In3Al2PAs4 (Cm), neutral P-on-As antisite (next to 4 In), 30-atom cell, from the pure elements by PET-OMat-S (machine-learned potential) → defect formation enthalpy ΔHf -0.07 eV
HfMo2S6, sheet by r2SCAN → vacuum work function 5.67 eV
Ga3Sc2AlP3N3 (No. 8) by MACE-MPA-0 (machine-learned potential) → bulk elastic modulus 86 GPa
mercuric sulfide (HgS) (No. 154), Sb_S, 1 in 12 by MACE-MPA-0 (machine-learned potential) → ΔE_sub 0.82 eV
Na2PtH6 (Fm-3m), (110) surface, 5.1 Å film by r2SCAN → extent of the slab's atomic coordinates along the surface normal 4.690 Å, minimum distance between any two atoms 1.627 Å
GaSb (Pa-3), (001) surface, 3.8 Å film by PBE → ionization potential (IP) 5.17 eV [experimental value: GaSb (F-43m): ionisation energy = 4.8 eV (photoemission threshold)]
B3NP2 (No. 44), (100) facet, 6.0 Å film by r2SCAN → mean NN distance 1.640 Å, extent of the slab's atomic coordinates along the surface normal 4.901 Å, minimum distance between any two atoms 1.452 Å
ordered Ga0.75Al0.25P0.25As0.75 (No. 160), (11-20) facet, 4.0 Å film by PET-MAD-S 1.6+D3(BJ) (machine-learned potential) → γ_surf 0.75 J m-2
Li2AgAl (No. 216) by PET-OMat-S (machine-learned potential) → cell volume per atom 15.7 Å^3/atom [experimental value: volume = 16.00 Å³/atom (diffraction)]
SnO2 (P3121), (10-10) surface, 7.6 Å film by r2SCAN → ionization potential (IP) 7.23 eV [experimental value: SnO2 (P42/mnm): ionisation energy = 7.9 eV]
In4P3Sb (Amm2) by PBEsol → computed energy gap between occupied and unoccupied states 0.000 eV
CoB (Pnma), Fe substituting for Co, 25% Fe by PBEsol → lattice constant a 5.129 Å, unit-cell edge length b 3.026 Å, c-axis lattice parameter 3.902 Å, average distance from the impurity site to the 7 nearest atoms 2.105 Å, lattice volume change on a per-atom basis 0.679 %